Calculated properties

Q: What does DFT-HSE06 give for Mo2Sb3 (R-3c)?
A: The volume is 22.3 Å³ per atom.

Q: What does SevenNet-0 (machine-learned potential) give for Hf6ZnBi2 (P-62m)?
A: The isotropic shear modulus μ (Hill approximation) is 20.50 GPa, the E_Hill is 57.56 GPa, the second-order elastic constant C11 is 126.4 GPa, the second-order elastic constant C12 is 84.72 GPa, the second-order elastic constant C13 is 92.28 GPa and the second-order elastic constant C33 is 106.6 GPa.

Q: What does vdW-DF3-opt1 give for CoNiZr2 (Amm2) (uniaxial strain ε = -1% along [001])?
A: The density of states within about 0.2 eV of the Fermi energy is 0.852 states/eV per atom and the average Fermi velocity is 3.045 10⁵ m/s.

Q: What does DFT-HSE06 give for B8 magnesium telluride (under biaxial strain of +3% in the (0001) plane)?
A: The length of lattice vector a is 4.322 Å, the lattice parameter c is 6.716 Å, the density ρ is 4.644 g/cc, the ⟨d_NN⟩ is 3.007 Å, the minimum first-shell coordination distance d_min of Te is 3.007 Å and the longest Te bond length in the first coordination shell is 3.007 Å.
In the lab, unstrained MgTe (wurtzite, P63mc) shows a density of 3.86 g/cm³ (calculated (X-ray) density).

Task: estimate the TM result for Ca3PbSe4 (I4/mmm).
Answer: directional harmonic mean hole mass ⟨1/m_h*⟩⁻¹ 0.202 m0

Q: What does OFR2 give for Al2W5 (R-3m)?
A: The density of states within about 0.2 eV of the Fermi energy is 0.753 states/eV per atom.

Q: What does MACE-MPA-0 (machine-learned potential) give for Zr3TaC2 (P-3m1)?
A: The volume is 16.2 Å³ per atom.

Q: What does HISS give for AgAuLa (I4mm)?
A: The calculated band-gap energy is 0.00 eV.

Q: What does DFT-HSE06 give for Cd3Hg2Se4Te (Imm2) (under biaxial strain of -1% in the (100) plane)?
A: The calculated band-gap energy is 0.56 eV.

Task: estimate the optB88-vdW result for C8H10N2 (P2_1/c) (at 8 GPa).
Answer: calculated E_g (direct) 5.353 eV

Task: estimate the DD-r²SCANH result for C4H12CuN2O4 (P2_1/c) (at 1 GPa).
Answer: largest atomic spin magnetic moment 0.766 μ_B

Q: What does r²SCAN+rVV10 give for AuCNO (Cmcm)?
A: The volume is 15.1 Å³ per atom.

Task: estimate the SCAN result for PuNi3-type Ni3Y.
Answer: density of states within about 0.4 eV of the Fermi energy 0.813 states/eV per atom, spin polarization near E_F -28.79 % and largest atomic spin magnetic moment 0.370 μ_B
Experiment gives it an ordered moment of 0.057 μB (for Ni, neutron diffraction).

Task: estimate the MACE-MPA-0 (machine-learned potential) result for N2TaV (P-3m1).
Answer: isotropic shear modulus μ (Hill approximation) 126.6 GPa, E_Hill 334.5 GPa, second-order elastic constant C11 506.6 GPa, second-order elastic constant C12 232.3 GPa, second-order elastic constant C13 204.7 GPa and second-order elastic constant C33 514.0 GPa

Task: estimate the DFT-PBEsol result for Pt2YZn3 (P6/mmm) (remark: doubtful).
Answer: density of states within about 0.2 eV of the Fermi energy 0.452 states/eV per atom

Task: estimate the mBEEF result for As2B5PSb2 (Imm2).
Answer: electron band mass 0.38 m0

Task: estimate the DFT-r2SCAN result for CuIr5 (P4/mmm).
Answer: second-order elastic constant C33 429.5 GPa, second-order elastic constant C44 199.9 GPa, Hill-averaged Poisson ratio 0.262, aggregate compressional wave velocity V_P 5.237 km/s, shear sound speed (polycrystalline) 2.972 km/s and θ_D^el 409.1 K

Q: What does DFT-r2SCAN give for wurtzite-kesterite copper zinc silicon sulfide (uniaxial strain ε = -1% along [100])?
A: The calculated E_g (direct) is 2.215 eV.
In the lab, unstrained Cu2ZnSiS4 (wurtz-stannite, Pmn21) shows a smallest direct gap of 3.48 eV (single crystal, E parallel to c, extrapolated to 0 K, piezoreflectance).

Task: estimate the SOGGA result for Co2Mo (I4_1/amd).
Answer: density of states within about 0.4 eV of the Fermi energy 1.216 states/eV per atom

Task: estimate the DFT-r2SCAN result for CuHfPb (P6_3/mmc).
Answer: density ρ 13.05 g/cc, ⟨d_NN⟩ 2.783 Å, length of lattice vector a 4.567 Å, lattice parameter c 6.331 Å and average Pb-site bond length (3 nearest neighbors) 2.636 Å

Q: What does DFT-PBEsol give for Co2Fe2Ni3 (Imm2)?
A: The density ρ is 9.068 g/cc, the ⟨d_NN⟩ is 2.442 Å, the length of lattice vector a is 2.462 Å, the cell length b is 3.484 Å, the lattice parameter c is 17.32 Å and the average distance from the Ni site to its first coordination shell is 2.582 Å.

Q: What does r²SCAN+D4 give for Cd3Mg2Se5 (I-4m2)?
A: The volume is 27.5 Å³ per atom.

Task: estimate the CHGNet 0.3.0 (machine-learned potential) result for C4SiSn5 (Cm) (at 8 GPa).
Answer: volume 16.5 Å³ per atom

Q: What does DFT (LDA) give for Al5As2P3 (C2)?
A: The directional harmonic mean hole mass ⟨1/m_h*⟩⁻¹ is 0.305 m0.